Simulation summary

[r2SCAN] NaB2 (P6/mmm): volume = 11.4 Å^3/atom
[r2SCAN] K2PdH4 (I4/mmm): volume = 18.5 Å^3/atom
[r2SCAN] NaLiAs2 (P21/c): volume = 21.6 Å^3/atom
[r2SCAN] LiTlGe (F-43m): volume = 22.4 Å^3/atom
[r2SCAN+rVV10] ThBeGe (P63/mmc): volume = 19.4 Å^3/atom
[r2SCAN] 2H-silver nickel oxide (P63/mmc): volume = 11.3 Å^3/atom [measured: AgNiO2 (R-3m): volume 11.45 Å³/atom (diffraction)]
[r2SCAN] Rh3Bi2Se2 (C2/m): volume = 21.2 Å^3/atom
[HSE06] YInGe2O7 (C2): volume = 13.4 Å^3/atom
[r2SCAN] BaMn2BiSb (Cmcm): volume = 29.1 Å^3/atom
[r2SCAN] calcium thiocyanate (C2/c): volume = 17.3 Å^3/atom [measured: volume 17.37 Å³/atom (diffraction)]
[r2SCAN] NaCuCl2 (I4/mcm), spin polarization neglected: volume = 19.3 Å^3/atom
[r2SCAN] Lu2Y2ThIn3 (Cmcm): volume = 28.6 Å^3/atom